{"formula": "MgSiBi2", "sg": "P3m1", "xc": "DFT-PBE", "density of states within about 0.2 eV of the Fermi level [states/eV per atom]": 0.453, "mean Fermi velocity [10⁵ m/s]": 3.499}
{"formula": "vacancy-ordered double perovskite cesium hexaiodohafnate", "xc": "DFT-PBEsol", "lowest optical phonon at the zone centre (negative if imaginary) [cm⁻¹]": 14.46, "mean electronic relative permittivity": 4.498, "long-wavelength refractive index (mean over directions)": 2.121, "birefringence (extraordinary less ordinary index)": 0.000}
{"formula": "ordered Mg0.5Zn0.5O", "sg": "No. 12", "case": "+1% uniaxial deformation along [010]", "xc": "DFT-PBEsol", "lowest optical phonon at the zone centre (negative if imaginary) [cm⁻¹]": 122.8, "mean electronic relative permittivity": 4.280, "long-wavelength refractive index (mean over directions)": 2.069}
{"formula": "Mo1 Ru1", "sg": "No. 187", "case": "+2% uniaxial deformation along [11-20]", "xc": "DFT-r2SCAN", "calculated band gap [eV]": 0.00, "measured": "unstrained Mo0.5Ru0.5 (alloy): band gap = 0 eV (a metal, no gap)"}
{"formula": "rock-salt CsBr", "sg": "Fm-3m", "xc": "DFT-PBEsol", "calculated band gap [eV]": 4.34, "measured": "CsBr (Pm-3m): band gap = 7.3 eV"}
{"formula": "Sc3GaSi", "sg": "Pm-3m", "xc": "PET-OMAD-S (machine-learned potential)", "lowest optical phonon at the zone centre (negative if imaginary) [cm⁻¹]": 19.54}
{"formula": "Au3 Ni1", "sg": "No. 221", "case": "lattice parameters set to Pt3Ni values", "xc": "DFT-PBE", "bulk modulus [GPa]": 277}
{"formula": "Al6 As6 Ga1 Sb1", "sg": "No. 160", "case": "biaxial ε_∥ = -0.5%, (0001) plane", "xc": "DFT-PBE", "strain normal to the (0001) plane [%]": 0.242}
{"formula": "Cs1 Se6 W2", "sg": "No. 227", "xc": "DFT (LDA)", "remark": "doubtful", "density of states within about 0.4 eV of the Fermi level [states/eV per atom]": 0.655}
{"formula": "InGaSe2", "sg": "R3m", "xc": "PBE+D3", "mean electron mass [electron masses]": 0.08}
{"formula": "lead zirconium oxide", "sg": "No. 87", "case": "lattice parameters set to PbTiO3 values", "xc": "PBEsol+U", "mean electron mass [electron masses]": 0.32}
{"formula": "Al1 N2 Ni6 Tl1", "sg": "No. 123", "case": "(001)-plane biaxial strain: +2.25%, cell clamped out of plane", "xc": "DFT-PBEsol", "density of states within about 0.2 eV of the Fermi level [states/eV per atom]": 0.627, "energy relative to the unstrained cell [meV/atom]": 15.30, "mean in-plane stress, positive in tension [GPa]": 9.286}